First-principles data

At the DFT (r2SCAN) level, the (11-20) surface plane of TiCo2P2 in P-3m1 (3.6 Å film) shows a magnetic moment of 0.74 μB/atom.
At the BEEF-vdW level, CrSnO4 in I-4m2 shows a magnetic moment of 0.33 μB/atom.
According to N12, SmNi2Si2 in I4/mmm has a magnetic moment of 1.14 μB/atom.
According to DFT (r2SCAN), the (001) surface of B20 MnSi in P213 (4.5 Å film) has a magnetic moment of 1.28 μB/atom.
At the DFT (r2SCAN) level, a (110) film of HfZrAg2 (about 7 Å thick, with Ti for the outermost Zr) shows a magnetic moment of 0.31 μB/atom.
At the DFT (LDA) level, the (100) surface plane of TiAl3-type VPt3 (7.7 Å film) shows a magnetic moment of 0.06 μB/atom.
At the PBEsol+SOC level, the (110) surface of Y2V2O7 in C2/m (5.3 Å film) shows a magnetic moment of 0.18 μB/atom.
According to DFT-PBEsol, Fe3Ge in Fm-3m has a magnetic moment of 1.29 μB/atom. Experimentally, it has a saturation moment per atom of 1.323 μB (saturation magnetisation).